Calculated properties

compound & space group & case & observed & functional & remark & result \\
\hline
GdIrPt$_3$As$_6$ & C2/c, No. 15 & - & - & PBE+U & - & maximum atom-resolved spin moment 6.890 μ_B \\
zinc blende Si$_{0.5}$Ge$_{0.5}$ & F$\bar{4}$3m, No. 216 & (001)-plane biaxial strain: -0.75% & Si0.5Ge0.5 (diamond-type random alloy, Fd-3m): highest zone-centre phonon 490 cm⁻¹ (film, 300 K, Raman scattering) & DFT (PBEsol) & without LO-TO splitting & highest optical phonon frequency at Γ 411 cm^-1 \\
Ir3Cu5 & Cmm2 & - & - & PET-OMat-S (machine-learned potential) & - & bulk elastic modulus 198 GPa \\
VMoN$_2$ & P$\bar{3}$m1, No. 164 & (0001)-plane biaxial strain: -1.5% & - & DFT (PBEsol) & - & mean atomic volume 8.9 A^3/atom \\
Si$_2$GeO$_6$ & C2, No. 5 & uniaxial [100] strain of +1.5% & - & rigid-ion Morse (force field) & - & mean atomic volume 13.9 A^3/atom \\
W$_3$Hf$_2$Si$_{10}$ & C2/m, No. 12 & at the lattice parameters of W$_3$Mo$_2$Si$_{10}$ & - & revTPSS & - & density of electronic states g(E) within roughly 0.4 eV on either side of the Fermi level 0.256 states/eV per atom \\
Cu$_2$SbBi & P$\bar{6}$m2, No. 187 & - & - & PET-OMat-S (machine-learned potential) & - & heat of formation 0.08 eV atom⁻¹ \\
Sn$_3$Si$_5$C$_4$Ge$_4$ & P3m1, No. 156 & P = 5 GPa & - & r2SCAN meta-GGA & - & density of electronic states g(E) within roughly 0.4 eV on either side of the Fermi level 0.135 states/eV per atom \\